Simulation summary

r2SCAN run on Ta28Sb5Se4 (P-42m) finished: total magnetic moment per atom = 0.0 μB per atom
r2SCAN run on AlHf3C2 (R-3m) finished: total magnetic moment per atom = 0.0 μB per atom
r²SCAN+U run on MoPtO4 (I-4) finished: total magnetic moment per atom = 0.0 μB per atom
r2SCAN run on Na2TiGeO5 (P4/nmm) finished: total magnetic moment per atom = 0.0 μB per atom
r2SCAN run on GaNiCoMn (P4/nmm) finished: total magnetic moment per atom = 1.3 μB per atom [observed: GaNiCoMn (F-43m): saturation moment per atom 1.117 μB (5 K, SQUID magnetometry)]
r2SCAN run on Ir2TaLi (Fm-3m) finished: total magnetic moment per atom = 0.0 μB per atom
r2SCAN run on FeCo3Ge4 (R3) finished: total magnetic moment per atom = 0.4 μB per atom
r²SCAN+rVV10 run on CsC8Te (P-1) finished: total magnetic moment per atom = 0.0 μB per atom
r²SCAN+rVV10 run on La3Pd3Sb4 (I-43d) finished: total magnetic moment per atom = 0.0 μB per atom
r2SCAN run on TiNiRh2 (Cmcm) finished: total magnetic moment per atom = 0.3 μB per atom
r2SCAN run on InSnTe3 (R3m) finished: total magnetic moment per atom = 0.0 μB per atom
PBEsol run on WV (Fd-3m) finished: total magnetic moment per atom = 0.0 μB per atom
r²SCANh run on SnBeCuNaS4 (I-4) finished: total magnetic moment per atom = 0.0 μB per atom
r²SCAN+D4 run on MoSb3 (Cmce) finished: total magnetic moment per atom = 0.0 μB per atom
r²SCANh run on InBi16AgLu14O48 (P1) finished: total magnetic moment per atom = 0.0 μB per atom
r²SCAN+rVV10 run on Be3HgBr6 (R-3) finished: total magnetic moment per atom = 0.0 μB per atom
r2SCAN run on Al5Pt4Na4 (I4/mmm) finished: total magnetic moment per atom = 0.0 μB per atom
r2SCAN run on HfTi2Ru2Ir (P-3m1) finished: total magnetic moment per atom = 0.0 μB per atom
r²SCAN+U run on Mg13NbV6F40 (Pmmm) (remark: the magnetic order is undecided) finished: total magnetic moment per atom = 0.1 μB per atom
PBEsol run on CuTi3C2 (P63/mmc) finished: total magnetic moment per atom = 0.0 μB per atom
r2SCAN run on IrTaMgNa (P4/nmm) finished: total magnetic moment per atom = 0.0 μB per atom
r²SCAN+U run on Fe3YSr2O8 (P4/mmm) finished: total magnetic moment per atom = 0.0 μB per atom
r2SCAN run on Sn3In4O12 (P-1) finished: total magnetic moment per atom = 0.0 μB per atom
r2SCAN run on ZnW7 (C2/m) finished: total magnetic moment per atom = 0.0 μB per atom